DFT results

Calculations on Ba2ZrTiO6 in Fm-3m with SevenNet-l3i5 (machine-learned potential) yield a formation energy of -3.16 eV/atom.
With r2SCAN, we obtain for a neutral Si vacancy in Co2ZrSi2 in Fmmm (under -1% of biaxial strain in the (110) plane (on the ordered crystal's own axes), 25-atom cell, from the pure elements) (remark: doubtful: it includes the strain energy of another functional's geometry) a formation energy of 3.91 eV.
With LDA, we obtain for the NiAs-type VP(10-10) surface (10.9 Å film) a density of states within about 0.2 eV of the Fermi level of 0.938 states/eV per atom and a largest spin moment on one atom of 0.000 μB.
With revPBE, we obtain for the (10-10) surface of wurtzite CdTe in P63mc (8.1 Å film) an ionization potential of 5.29 eV. As measured, CdTe (phase not stated) has an ionisation energy of 5.78 eV (p-type, quoted as hole affinity).
With PBEsol, we obtain for HfZrWMo3 in R3m a density of states within about 0.4 eV of the Fermi level of 0.555 states/eV per atom.
Calculations on the PdNiIn₃(11-20) surface in P3m1, trigonal (6.7 Å film) with PBEsol yield a mean distance to the nearest neighbour of 2.646 Å, a distance between the film's outermost nuclei of 4.710 Å and a shortest distance between two atoms of 2.537 Å.
Calculations on the (010) surface of Na2Zn2S3 in P21/c (10.6 Å film) with PBE (remark: doubtful: it includes the strain energy of another functional's geometry) yield a surface energy of 0.37 J/m2.
Calculations on the Al₃Ag(111) surface in Pm-3m, cubic (4.7 Å film) with RPBE+D3 (remark: doubtful: it includes the strain energy of another functional's geometry) yield a surface energy of 0.96 J/m2.
With PBEsol, we obtain for Hf₂TiVO₈ in P1, triclinic (remark: doubtful: it relaxed to a cell whose proportions differ from the given one's by over 8%) a largest spin moment on one atom of 0.716 μB.
With PBEsol, we obtain for NiAg3Al6 in P-3m1 a volume of 16.4 Å³/atom.
Calculations on the (010) surface of Mo3Al in Immm (6.6 Å film) with r2SCAN (remark: doubtful: it includes the strain energy of another functional's geometry) yield a surface energy of 2.61 J/m2.
Calculations on a freestanding sheet of VOCl in Pmmn, orthorhombic (1 layer) with PBE+D3(BJ) yield a mean distance to the nearest neighbour of 2.081 Å, a height between the outermost atoms of 5.183 Å, a lattice constant a of 3.323 Å and a lattice constant b of 3.734 Å.
Calculations on Ba3SrZr2Sn2O12 in I4mm with r2SCAN yield a formation energy of -3.03 eV/atom.
Calculations on Al2PAs in R3m with LDA yield a hole mass (harmonic mean over directions) of 0.273 m_e.
With PBE, we obtain for substitutional C on the N site (next to 3 Ge and 1 Sn) in SnGe₂N₄ in Imma, orthorhombic (1 in 16) a theoretical widest gap near the Fermi level of 0.310 eV and a theoretical gap between filled and empty levels of 0.000 eV.
Calculations on a freestanding sheet of ordered Cd₀.₇₅Hg₀.₂₅Cl₁.₂₅Br₀.₇₅ in Cm, monoclinic (2 layers) with LDA (remark: doubtful) yield an ionization potential of 7.67 eV.
Calculations on the ordered Mg₀.₅Zn₀.₅O(100) surface in Pmn2₁, orthorhombic (8.3 Å film) with PBE yield an electron affinity of 3.59 eV.
With r²SCAN+rVV10, we obtain for the ordered W₀.₅Mo₀.₅Ge₀.₅Si₁.₅(010) surface in Amm2, orthorhombic (9.1 Å film) (remark: doubtful: it includes the strain energy of another functional's geometry) a surface energy of 2.48 J/m2.
With SevenNet-l3i5 (machine-learned potential), we obtain for α-MgH₂ in P4₂/mnm, tetragonal a volume of 10.2 Å³/atom. In the lab, MgH2 (P42/mnm) shows a volume of 10.27 Å³/atom (diffraction).
Calculations on the ordered Cs₀.₅Rb₀.₅H(11-20) surface in R-3m, rhombohedral (10.7 Å film) with PBE+D4 yield an ionization potential of 2.93 eV.
With PBEsol, we obtain for substitutional Zr on the Hf site (next to 2 C and 4 N) in Hf₄CN₃ in Cmmm, orthorhombic (6.25% Zr) a density of states within about 0.4 eV of the Fermi level of 0.262 states/eV per atom.
With PBEsol, we obtain for the ordered PbS₀.₅Se₀.₅(11-20) surface in P3m1, trigonal (7.6 Å film) an ionization potential of 4.63 eV.
Calculations on As substituting for Ge (site 2 of 6) in PbSi5Ge6 in P3m1 (1 in 18) with LAK (remark: doubtful) yield a density of states within about 0.4 eV of the Fermi level of 0.190 states/eV per atom.
With vdW-DF-cx, we obtain for a freestanding sheet of CdCl₂ in R-3m, rhombohedral (4 layers) a cleavage energy of 0.30 J/m2.